Computed values

Q: What does PBE give for O4 Ta1 Y1 (P-4m2)?
A: The cell parameter a is 3.592 Å, the c is 5.433 Å, the mass density is 7.910 g/cm³ and the mean nearest-neighbour distance is 2.105 Å.
Measurements on O4 Ta1 Y1 (phase not stated) find a density of 7.5 g/cm³ (Nb-activated phosphor).

Q: What does PBEsol give for C (Fd-3m)?
A: The cell parameter a is 3.551 Å, the mass density is 3.563 g/cm³, the mean nearest-neighbour distance is 1.538 Å, the smallest first-neighbour distance of carbon is 1.538 Å and the longest center-to-vertex distance in the C coordination polyhedron is 1.538 Å.
As measured, it has a = 3.57 Å (diamond) and a density of 3.52 g/cm³ (diamond, CVD).

Q: What does PBE give for gamma-TiH (P42/mmc) (-1.5% biaxial strain in the (001) plane)?
A: The cell parameter a is 2.904 Å, the c is 4.656 Å, the mass density is 4.133 g/cm³, the mean nearest-neighbour distance is 1.861 Å, the smallest first-neighbour distance of titanium is 1.861 Å and the longest center-to-vertex distance in the Ti coordination polyhedron is 1.861 Å.

Task: estimate the PBEsol result for Sr4As2O (I4/mmm).
Answer: cell parameter a 4.817 Å, c 16.20 Å, mass density 4.560 g/cm³, mean nearest-neighbour distance 2.718 Å, smallest first-neighbour distance of strontium 2.409 Å and longest center-to-vertex distance in the Sr coordination polyhedron 3.093 Å
In the lab, it shows a = 4.831 Å.

Task: estimate the r2SCAN result for O5 Ti1 W1 (Pmn2<sub>1</sub>).
Answer: cell parameter a 3.792 Å, unit cell dimension b 3.873 Å, c 12.58 Å, mass density 5.604 g/cm³, mean nearest-neighbour distance 1.810 Å and smallest first-neighbour distance of titanium 1.704 Å

Task: estimate the PBE+D3(BJ) result for Re1 Se3 Ta1 Te1 (P3m1) (under 3 GPa pressure).
Answer: cell parameter a 3.393 Å, c 12.27 Å, mass density 9.934 g/cm³, mean nearest-neighbour distance 2.576 Å, smallest first-neighbour distance of rhenium 2.519 Å and longest center-to-vertex distance in the Re coordination polyhedron 2.521 Å

Q: What does PBEsol give for rutile-type CoF<sub>2</sub> (+1.6% (001) biaxial strain)?
A: The cell parameter a is 4.689 Å, the c is 3.142 Å, the mass density is 4.659 g/cm³, the mean nearest-neighbour distance is 2.005 Å, the smallest first-neighbour distance of cobalt is 2.005 Å and the longest center-to-vertex distance in the Co coordination polyhedron is 2.046 Å.
As measured, unstrained CoF2 (P42/mnm) has a density of 4.43 g/cm³. As measured, unstrained CoF2 (rutile, P42/mnm) has a = 4.695, c = 3.179 Å.

Q: What does PBEsol give for Au3 Be3 Hg1 Mn1 (R3) (+1.5% (0001) biaxial strain)?
A: The cell parameter a is 7.187 Å, the c is 7.612 Å, the mass density is 12.78 g/cm³, the mean nearest-neighbour distance is 2.443 Å, the smallest first-neighbour distance of beryllium is 2.369 Å and the longest center-to-vertex distance in the Be coordination polyhedron is 2.810 Å.

Q: What does PBEsol give for Al1 Ga2 P3 (I-4m2) (-0.75% (001) biaxial strain)?
A: The cell parameter a is 3.825 Å, the c is 16.45 Å, the mass density is 3.579 g/cm³, the mean nearest-neighbour distance is 2.352 Å, the smallest first-neighbour distance of gallium is 2.350 Å and the longest center-to-vertex distance in the Ga coordination polyhedron is 2.352 Å.

Q: What does rev-vdW-DF2 give for Bi2 Ge2 Te5 (R3m)?
A: The cell parameter a is 4.288 Å, the c is 53.95 Å, the mass density is 6.965 g/cm³, the mean nearest-neighbour distance is 2.989 Å, the smallest first-neighbour distance of bismuth is 3.053 Å and the longest center-to-vertex distance in the Bi coordination polyhedron is 3.290 Å.
Measurements on Bi2 Ge2 Te5 (trigonal, P-3m1) find a density of 7.28 g/cm³ (87 K, calculated from lattice parameters).

Q: What does LDA give for In4GaP5 (Cm)?
A: The cell parameter a is 13.47 Å, the unit cell dimension b is 4.058 Å, the c is 9.955 Å, the mass density is 4.793 g/cm³, the mean nearest-neighbour distance is 2.451 Å and the ∠(a, c) of the conventional cell is 119.4 °.

Q: What does PBEsol give for Co4 Fe1 Ni1 (P3m1) (-0.5% (0001) biaxial strain)?
A: The cell parameter a is 2.453 Å, the c is 12.10 Å, the mass density is 9.229 g/cm³, the mean nearest-neighbour distance is 2.439 Å, the smallest first-neighbour distance of cobalt is 2.429 Å and the longest center-to-vertex distance in the Co coordination polyhedron is 2.513 Å.

Q: What does rev-vdW-DF2 give for F1 P1 Pb1 Sn1 (Amm2)?
A: The cell parameter a is 3.813 Å, the unit cell dimension b is 3.783 Å, the c is 12.88 Å, the mass density is 6.716 g/cm³ and the mean nearest-neighbour distance is 2.636 Å.

Q: What does r2SCAN give for Ge2 Si8 Ta2 W3 (Fmm2) (+2% (001) biaxial strain)?
A: The cell parameter a is 4.701 Å, the unit cell dimension b is 23.50 Å, the c is 7.938 Å, the mass density is 9.721 g/cm³, the mean nearest-neighbour distance is 2.626 Å and the smallest first-neighbour distance of tantalum is 2.657 Å.

Q: What does PBE give for Mn1 O6 Zn5 (P3m1) (uniaxial strain ∥ [11-20]: +1.5%)?
A: The cell parameter a is 3.303 Å, the c is 15.93 Å, the mass density is 5.218 g/cm³, the mean nearest-neighbour distance is 2.013 Å, the smallest first-neighbour distance of manganese is 2.035 Å and the longest center-to-vertex distance in the Mn coordination polyhedron is 2.047 Å.

Q: What does PBEsol give for Li2 O6 W1 Zr1 (R3) (-0.5% (0001) biaxial strain)?
A: The cell parameter a is 5.140 Å, the c is 13.91 Å, the mass density is 6.023 g/cm³, the mean nearest-neighbour distance is 1.945 Å, the smallest first-neighbour distance of oxygen is 1.864 Å and the longest center-to-vertex distance in the O coordination polyhedron is 2.311 Å.

Task: estimate the PBEsol result for Si2As3PO14 (P1).
Answer: cell parameter a 4.494 Å, unit cell dimension b 6.492 Å, c 7.387 Å, mass density 4.269 g/cm³ and mean nearest-neighbour distance 1.659 Å

Q: What does LDA give for Bi2 Pb1 Sn1 (R3m) (under 6 GPa pressure)?
A: The cell parameter a is 4.029 Å, the mass density is 11.04 g/cm³, the mean nearest-neighbour distance is 3.036 Å, the smallest first-neighbour distance of bismuth is 3.023 Å, the longest center-to-vertex distance in the Bi coordination polyhedron is 3.119 Å and the relative change in volume ΔV/V<sub>0</sub> is -9.899 %.

Task: estimate the PBE result for ordered AlP<sub>0.5</sub>As<sub>0.5</sub> (P-4m2).
Answer: cell parameter a 3.973 Å, c 5.616 Å, mass density 2.995 g/cm³, mean nearest-neighbour distance 2.418 Å, smallest first-neighbour distance of arsenic 2.462 Å and longest center-to-vertex distance in the As coordination polyhedron 2.462 Å

Task: estimate the PBE result for Al1 In1 P1 Sb1 (P3m1) (-3% (11-20) biaxial strain).
Answer: cell parameter a 4.187 Å, c 6.924 Å, mass density 4.529 g/cm³, mean nearest-neighbour distance 2.532 Å, smallest first-neighbour distance of aluminum 2.471 Å and longest center-to-vertex distance in the Al coordination polyhedron 2.643 Å

Task: estimate the PBEsol result for ordered Cd<sub>0.5</sub>Zn<sub>0.5</sub>Te (P3m1).
Answer: cell parameter a 4.422 Å, c 7.324 Å, mass density 5.797 g/cm³, mean nearest-neighbour distance 2.679 Å, smallest first-neighbour distance of cadmium 2.774 Å and longest center-to-vertex distance in the Cd coordination polyhedron 2.800 Å

Task: estimate the PBE result for La2 Mn2 O3 Se2 (I4/mmm) (FM ordering).
Answer: cell parameter a 4.148 Å, c 19.07 Å, mass density 6.008 g/cm³ and mean nearest-neighbour distance 2.378 Å
As measured, La2 Mn2 O3 Se2 (I4/mmm) has a = 4.139 Å (powder, 295 K, combined X-ray and neutron Rietveld refinement).

Task: estimate the PBEsol result for δ′-Ti<sub>2</sub>N (+0.75% (001) biaxial strain).
Answer: cell parameter a 4.139 Å, c 8.737 Å, mass density 4.871 g/cm³, mean nearest-neighbour distance 2.026 Å, smallest first-neighbour distance of titanium 2.026 Å and longest center-to-vertex distance in the Ti coordination polyhedron 2.075 Å
As measured, unstrained Ti2N (P42/mnm) has a density of 4.91 g/cm³ (X-ray density). As measured, unstrained Ti2N (α, tetragonal, I41/amd) has a = 4.14, c = 8.805 Å.

Q: What does PBE give for Ge1 Hf2 Ni3 (P6<sub>3</sub>/mmc)?
A: The cell parameter a is 5.024 Å and the c is 7.867 Å.